* CsCl-type TmAu (Pm-3m): r2SCAN atomic volume 21.8 Å3/atom; vs observed: volume 21.80 Å³/atom (diffraction)
* Ni2 O8 Sr1 V2 (I4_1cd, tetragonal): r²SCAN+U bulk modulus B 99 GPa